First-principles data

Task: estimate the DFT-PBEsol result for InAlN2 (P3m1, No. 156) (uniaxial [0001] strain of +1.5%, laterally clamped) (remark: without LO-TO splitting).
Answer: highest Γ-point phonon frequency 686 1/cm

Q: What does SevenNet-l3i5 (machine-learned potential) give for SrHfO3 (R3m) (at 10 GPa) (remark: without LO-TO splitting)?
A: The highest Γ-point phonon frequency is 637 1/cm.

Task: estimate the PET-OMat-S (machine-learned potential) result for NiCdGa4Bi4 (C222, No. 21) (remark: without LO-TO splitting).
Answer: highest Γ-point phonon frequency 178 1/cm

Q: What does DFT-PBEsol give for Sr2GaTaO6 (Fm-3m) (+3% biaxial strain in the (110) plane) (remark: without LO-TO splitting)?
A: The highest Γ-point phonon frequency is 815 1/cm.

Q: What does DFT-PBEsol give for boron monophosphide (F-43m, No. 216) (fixed BAs cell) (remark: without LO-TO splitting)?
A: The highest Γ-point phonon frequency is 683 1/cm.
Experimentally, unstrained BP (zinc blende, F-43m) has a highest zone-centre phonon of 794 cm⁻¹ (300 K, Raman scattering).

Task: estimate the GFN1-xTB (tight binding) result for Ti4VCN4 (R3m, No. 160) (remark: without LO-TO splitting).
Answer: highest Γ-point phonon frequency 545 1/cm

Task: estimate the PBE+D3(BJ) result for InGa3Se3S (P3m1, No. 156) (remark: without LO-TO splitting).
Answer: highest Γ-point phonon frequency 313 1/cm

Task: estimate the PET-MAD-S 1.6 (machine-learned potential) result for NaSnHBr2 (P4/mmm, No. 123) (remark: without LO-TO splitting).
Answer: highest Γ-point phonon frequency 235 1/cm

Q: What does DFT-PBEsol give for Sc2O3 (R-3c) (-3% uniaxial strain along [1-100], other dimensions held) (remark: without LO-TO splitting)?
A: The highest Γ-point phonon frequency is 668 1/cm.
In experiments on unstrained Sc2O3 (Ia-3), the highest zone-centre phonon is 669 cm⁻¹ (powder, Raman).

Task: estimate the DFT-PBE result for zinc blende cadmium(II) telluride (under biaxial strain of +1% in the (111) plane) (remark: without LO-TO splitting).
Answer: highest Γ-point phonon frequency 129 1/cm
In experiments on unstrained CdTe (F-43m), the highest zone-centre phonon is 141 cm⁻¹ (Raman scattering).

Task: estimate the DFT (LDA) result for aluminium antimonide (R-3m, No. 166) (8 GPa) (remark: without LO-TO splitting).
Answer: highest Γ-point phonon frequency 232 1/cm
Measurements on AlSb (F-43m) at ambient pressure find a highest zone-centre phonon of 319 cm⁻¹ (infrared reststrahlen reflectivity).

Q: What does DFT-PBEsol give for AlNO4 (P3_121, No. 152) (remark: without LO-TO splitting)?
A: The highest Γ-point phonon frequency is 1046 1/cm.

Q: What does PET-MAD-S 1.6 (machine-learned potential) give for PbCdGeS4 (I-4, No. 82) (remark: without LO-TO splitting)?
A: The highest Γ-point phonon frequency is 386 1/cm.

Q: What does MACE-MPA-0 (machine-learned potential) give for SnPbS2 (P4/mmm, No. 123) (+4.5% shear deformation between [110] and [001]) (remark: without LO-TO splitting)?
A: The highest Γ-point phonon frequency is 129 1/cm.

Q: What does DFT (LDA) give for alpha-cristobalite germanium(IV) oxide (P4_12_12, No. 92) ((001) biaxial strain, ε_∥ = +2.4%, ε_⊥ = 0) (remark: without LO-TO splitting)?
A: The highest Γ-point phonon frequency is 924 1/cm.
In experiments on unstrained GeO2 (rutile, P42/mnm), the highest zone-centre phonon is 870 cm⁻¹ (B2g Raman).

Task: estimate the PET-OMAD-S (machine-learned potential) result for TaNb4P5 (P-6m2, No. 187) (remark: without LO-TO splitting).
Answer: highest Γ-point phonon frequency 392 1/cm

Q: What does DFT-PBEsol give for BSnN2Cl (I-4m2, No. 119) (remark: without LO-TO splitting)?
A: The highest Γ-point phonon frequency is 1628 1/cm.

Task: estimate the SevenNet-l3i5 (machine-learned potential) result for marcasite-type RuAs2 (Pnnm) (-1.5% uniaxial strain along [010]) (remark: without LO-TO splitting).
Answer: highest Γ-point phonon frequency 294 1/cm

Task: estimate the DFT (r2SCAN) result for dirhodium trisulfide (R-3c, No. 167) (remark: without LO-TO splitting).
Answer: highest Γ-point phonon frequency 419 1/cm

Task: estimate the PBE+D3(BJ) result for α-SnO (P4/nmm) (+1.2% biaxial strain in the (001) plane) (remark: without LO-TO splitting).
Answer: highest Γ-point phonon frequency 429 1/cm

Task: estimate the DFT-PBEsol result for CuCd (Pm-3m, No. 221) (remark: without LO-TO splitting).
Answer: highest Γ-point phonon frequency 169 1/cm

Task: estimate the MACE-MPA-0 (machine-learned potential) result for BaSrNb2O6 (R-3m, No. 166) (fixed BaSrTi2O6 cell) (remark: without LO-TO splitting).
Answer: highest Γ-point phonon frequency 796 1/cm

Task: estimate the DFT-PBE result for a sheet of Hf3S5Te (biaxial strain ε_∥ = +1.5%) (remark: without LO-TO splitting).
Answer: highest Γ-point phonon frequency 304 1/cm

Q: What does PET-MAD-S 1.6 (machine-learned potential) give for NbTa2Si6 (C2/m) (remark: without LO-TO splitting)?
A: The highest Γ-point phonon frequency is 344 1/cm.

Task: estimate the PET-OMat-S+D3(BJ) (machine-learned potential) result for a sheet of WSSe (biaxial strain ε_∥ = +1%) (remark: without LO-TO splitting).
Answer: highest Γ-point phonon frequency 414 1/cm

Task: estimate the DFT-PBE result for WNi2Al (Fm-3m, No. 225) (remark: without LO-TO splitting).
Answer: highest Γ-point phonon frequency 296 1/cm

Task: estimate the DFT (LDA) result for 2H-WSe2 (P63/mmc) (+2% uniaxial strain along [11-20]) (remark: without LO-TO splitting).
Answer: highest Γ-point phonon frequency 308 1/cm
Experiment gives unstrained WSe2 (P63/mmc) a highest zone-centre phonon of 310 cm⁻¹ (resonant Raman scattering).

Q: What does DFT-PBE give for SnBeSe2 (R-3m, No. 166) (remark: doubtful; without LO-TO splitting)?
A: The highest Γ-point phonon frequency is 398 1/cm.

Task: estimate the DFT (LDA) result for cubic rubidium trifluorocadmate (Pm-3m, No. 221) (remark: without LO-TO splitting).
Answer: highest Γ-point phonon frequency 463 1/cm

Q: What does SevenNet-l3i5 (machine-learned potential) give for Na2TaNbO6 (P4/m, No. 83) (remark: without LO-TO splitting)?
A: The highest Γ-point phonon frequency is 850 1/cm.

Q: What does PET-OMat-S (machine-learned potential) give for TaRuN2 (P6_3/mmc, No. 194) (remark: without LO-TO splitting)?
A: The highest Γ-point phonon frequency is 651 1/cm.

Task: estimate the DFT-PBE result for BC2N (P222_1, No. 17) (2 GPa) (remark: without LO-TO splitting).
Answer: highest Γ-point phonon frequency 1231 1/cm